{"formula": "RuCo2NiSi8", "sg": "C2/m, monoclinic", "case": "+0.5% (010) biaxial strain", "xc": "GFN1-xTB (tight binding)", "E_strain [meV per atom]": 0.375, "average in-plane normal stress (+ tensile, − compressive) [GPa]": 0.738}
{"formula": "Sr2HfSnO6", "sg": "P4/m, tetragonal", "xc": "PW91", "calculated E_g (direct) [eV]": 3.905}
{"formula": "SnGe7Se8", "sg": "Cm, monoclinic", "xc": "DFT (LDA)", "calculated band gap E_g [eV]": 0.34}
{"formula": "NbWVSi6", "sg": "I4mm, tetragonal", "xc": "PET-OMat-S (machine-learned potential)", "bulk elastic modulus [GPa]": 178}
{"formula": "C54 titanium disilicide", "case": "+2% strain along the [010] axis, no transverse cell relaxation", "xc": "DFT (LDA)", "near-Fermi-level density of states (DOS, window half-width ≈ 0.2 eV) [states/eV per atom]": 0.373, "E_strain [meV per atom]": 5.452, "uniaxial tensile stress (negative in compression) [GPa]": 6.276}
{"formula": "Zn7S2Se5", "sg": "R3m", "case": "+0.75% uniaxial strain along [0001]", "xc": "DFT-PBE", "average strain perpendicular to the loading direction [%]": -0.173}
{"formula": "Mg5S4Se", "sg": "I4/mmm", "xc": "SevenNet-0 (machine-learned potential)", "bulk elastic modulus [GPa]": 70}
{"formula": "2H-silver", "observed": "volume 17.81 Å³/atom (diffraction)", "xc": "DFT-PBEsol", "V/N [Å³ per atom]": 16.7}
{"formula": "InGa7Se7S", "sg": "P3m1, trigonal", "case": "-1% uniaxial strain parallel to [11-20]", "xc": "PBE0@PBE", "calculated band gap E_g [eV]": 2.20}
{"formula": "PdBi", "sg": "P63/mmc, hexagonal", "xc": "PET-OMat-S (machine-learned potential)", "frequency of the lowest Γ-point optical mode (negative values denote imaginary frequencies) [cm^-1]": 74.91}
{"formula": "Ti2WCu3", "sg": "P3m1, trigonal", "case": "at 15 GPa", "xc": "DFT-r2SCAN", "V/N [Å³ per atom]": 13.0}
{"formula": "α-quartz-type carbon dioxide", "case": "at 10 GPa", "observed": "CO2 (Pa-3) at ambient pressure: static permittivity 2.12 (polycrystal, 96% dense, time-domain reflectometry)", "xc": "DFT-PBEsol", "static dielectric constant κ": 7.7}
{"formula": "Hf5CuSn3", "sg": "P63/mcm, hexagonal", "case": "+1.2% uniaxial strain parallel to [0001]", "xc": "DFT-PBEsol", "average strain perpendicular to the loading direction [%]": -0.230}
{"formula": "HfNBr", "sg": "Pmmn", "case": "at 6 GPa", "xc": "PBE+D3(BJ)", "static dielectric constant κ": 15.0}
{"formula": "ZrSn3S8", "sg": "R-3m", "xc": "DFT-PBE", "frequency of the lowest Γ-point optical mode (negative values denote imaginary frequencies) [cm^-1]": -25.83}
{"formula": "SrCaTiSnO6", "sg": "P4mm, tetragonal", "xc": "rigid-ion Morse (force field)", "C44 [GPa]": 98.14}